Simulation summary

compound	space group	system	functional	remark	atomic volume [Å³/atom]	experiment
F6MoNaTl2	No. 225	-	MS1	-	16.3	volume 16.17 Å³/atom (diffraction)
Ru5Cu2Ni	R-3m	-	DFT-r2SCAN	-	12.9	-
CoNiSi	No. 62	at 15 gigapascals	GFN1-xTB (tight binding)	doubtful: it relaxed to a cell whose proportions differ from the given one's by over 8%	10.5	-
Ir2Si	No. 225	-	vdW-DF-cx	-	14.8	-
Gd2InPd6	No. 164	ε_[0001] = +1.5%, uniaxial	PET-OMat-S (machine-learned potential)	-	19.6	-
CSe2	P42/mnm	-	r²SCAN+rVV10+SOC	-	30.0	-
C15 Co2Ta	-	-	mBEEF	-	12.5	volume 12.59 Å³/atom (diffraction)
HfS3SeSn	No. 8	-	rev-vdW-DF2	-	23.7	-
Cu6Ni2Ta	No. 12	-	MACE-MPA-0 (machine-learned potential)	-	12.4	-
Au2InNiPd	No. 156	-	DFT-PBEsol	-	17.3	-
S2Se4TaW2	No. 156	at 4 gigapascals	r²SCAN+D3(BJ)	-	19.3	-
CsI3Sn	No. 63	-	MACE-MPA-0 (machine-learned potential)	-	47.7	CsI3Sn (Pnma): volume 43.59 Å³/atom (300 K, diffraction)
BiNiO3	No. 221	-	WC	-	10.8	-
Li2SrSnSe4	I-42m	-	B3PW91	-	26.0	-
Ga7AlN8	Cm	at 2 GPa	DFT-r2SCAN	-	11.2	-
C2UV	No. 62	ε_[001] = +2.25%, uniaxial	DFT-r2SCAN	-	12.0	-
Ba2BiN6Sc	No. 123	ε_[110] = +2.4%, uniaxial	DFT-PBEsol	-	15.8	-
Co3Fe3Mn	No. 42	ε_[010] = +2.4%, uniaxial	DFT-PBEsol	-	11.0	-
CdPb3S4	No. 25	-	DFT-PBEsol	-	24.6	-
Pt2Tl3	P-3m1	-	DFT-r2SCAN	-	22.3	-
UGeO4	I41/amd	-	SevenNet-l3i5 (machine-learned potential)	-	13.9	UGeO4 (I41/a): volume 12.09 Å³/atom (diffraction)
BaCdCu4O6	No. 25	-	DFT-PBEsol	-	13.3	-
CoCuRbTe2	No. 119	-	MACE-MPA-0 (machine-learned potential)	-	27.7	-
Al3Co2	No. 164	-	DFT-PBEsol	-	13.4	-